Calculated properties

DFT (PBE) gives Sn at the Al position in trigonal ordered In0.5Al0.5Sb [P3m1, no. 156] (under -1.2% of biaxial strain in the (0001) plane, 1 in 9) (remark: doubtful) an energy of substitution of 0.8 eV. DFT (PBEsol) predicts that Cl at the O position (next to 4 Ni) in tetragonal NiAuO2 [P-4m2, no. 115] (12.5% Cl) has an a-axis lattice constant of 3.039 Å, a cell length c of 11.07 Å, a mean dopant–neighbour distance over the 4 closest atoms of 2.107 Å and a volumetric strain based on volume per atom of 8.303 %. DFT (PBE) predicts that a (1 0 0) slab of monoclinic aluminum orthoniobate (17.4 Å film) (remark: doubtful: it includes the strain energy of another functional's geometry) has a surface formation energy of 1.4 J/m^2. vdW-DF-C09 gives Cl substituting for O (next to 3 Al and 1 Ga) in monoclinic GaAlO3 [C2/m] (16.7% Cl) a calculated largest spacing between adjacent energy levels near the Fermi level of 0.254 eV and a calculated ε(lowest unoccupied) − ε(highest occupied) of 0.000 eV. In experiments on GaAlO3 (alloy, R-3c), the band gap is 6.45 eV (film, XPS energy-loss onset). DFT (PBEsol) gives a neutral Ti vacancy (site 1 of 3) in orthorhombic MoTi3Si4 [Pmmm, no. 47] (under -1.5% of biaxial strain in the (010) plane (on the ordered crystal's own axes), 32-atom cell, from the pure elements) a ΔEf of 1.6 eV. PBE+D3(BJ) gives orthorhombic VWS3Te [Pmn2_1, no. 31] (remark: doubtful) a density of states within about 0.4 eV of the Fermi energy of 0.487 states/eV per atom. PBE+D3(BJ) gives an isolated sheet of monoclinic silver tetrachloroaluminate [C2/m, no. 12] (2 layers) a calculated Eg of 3.1 eV. DFT (PBEsol) predicts that a (0 0 1) slab of molybdenum (9.4 Å film) has a work function of 4.0 eV. Experiment gives the (001) surface of Mo (Im-3m) a work function of 4.4 eV (single crystal, (001) face). DFT (PBE) gives a (1 1 0) slab of tetragonal LuLaN2 [P4/mmm, no. 123] (12.4 Å film) (remark: doubtful: the k-points may have missed a band edge, or a crossing of bands) an ionization potential (IP) of 2.6 eV. HSE06@PBE predicts that orthorhombic CdCaS2O8 [Amm2, no. 38] has a calculated Eg of 5.5 eV. HSE06@PBE gives a (1 1 0) slab of chalcopyrite magnesium silicon nitride [I-42d, no. 122] (9.8 Å film) an electron affinity (EA) of 2.4 eV. DFT (r2SCAN) gives a neutral N vacancy in ZrN [P63/mmc] (36-atom cell) a density of states within about 0.4 eV of the Fermi energy of 0.284 states/eV per atom. revPBE+D3(BJ) gives a neutral Zn vacancy (site 3 of 4) in 8H-zinc monosulfide (48-atom cell) (remark: doubtful: the moment doesn't fit the electron count, so bands are partly filled on this k-mesh) a net magnetic moment of the simulation cell (spin only) of 0.874 μ_B and a largest on-site spin moment of 0.090 μ_B. DFT (PBE) predicts that orthorhombic Pt2PdNi3Si3 [Amm2, no. 38] has a crystal density of 10.53 g cm⁻³, a mean distance to the closest neighbouring atom of 2.413 Å, an a-axis lattice constant of 3.274 Å, a unit-cell parameter b of 11.32 Å, a cell length c of 6.440 Å and a mean bond length at the Pd site for 4-fold coordination of 2.396 Å. DFT (PBEsol) gives a (0 0 1) slab of monoclinic Ta3GeSi5 [C2, no. 5] (13.2 Å film) a mean distance to the closest neighbouring atom of 2.575 Å, a geometric slab thickness excluding atomic radii of 11.29 Å and a minimum nearest-neighbour distance of 2.531 Å. EAM (force field) gives a neutral Al interstitial in dhcp Al [P63/mmc] (48-atom cell, from the pure elements) a ΔEf of 2.4 eV. r2SCAN+D3(BJ) predicts that a neutral Sb vacancy (site 1 of 2) in BiSbSeTe2 [Cm] (30-atom cell) (remark: doubtful: the moment doesn't fit the electron count, so bands are partly filled on this k-mesh) has a calculated ε(lowest unoccupied) − ε(highest occupied) of 0.000 eV and a calculated largest spacing between adjacent energy levels near the Fermi level of 0.216 eV. DFT-LDA predicts that orthorhombic Ni5Co4Fe3 [Pmm2, no. 25] (remark: doubtful: it includes the strain energy of another functional's geometry) has a formation energy from the elements of 0.0 eV/atom. r2SCAN+D3(BJ) predicts that a neutral Br vacancy in tetragonal bismuth(III) oxybromide [P4/nmm, no. 129] (24-atom cell, from the pure elements) has a ΔEf of 3.5 eV. DFT (r2SCAN) predicts that a (0001) slab of hexagonal Al3Lu [P6_3/mmc, no. 194] (4.6 Å film) has a work function of 3.6 eV. SevenNet-0+D3(BJ) (machine-learned potential) gives neutral O in an interstitial position in tetragonal germanium(IV) selenide [I-42d, no. 122] (24-atom cell, Se-rich) (remark: doubtful: it relaxed to a cell whose proportions differ from the given one's by over 8%) a ΔEf of -0.7 eV. DFT (PBEsol) gives a (1 0 0) slab of orthorhombic MoWTa [Fmm2, no. 42] (7.9 Å film) a work function of 4.2 eV. PBE+D3(BJ) predicts that monoclinic ordered Cd0.4Zn0.6O [Cm, no. 8] has a formation energy from the elements of -1.2 eV/atom. SCAN gives the (10-10) surface of 4H-SiC [P63mc] (10.7 Å film, hydrogen-capped) a calculated direct gap Eg,dir of 2.948 eV. When bulk SiC (3C, F-43m) is measured, the smallest direct gap is 6.0 eV (298 K).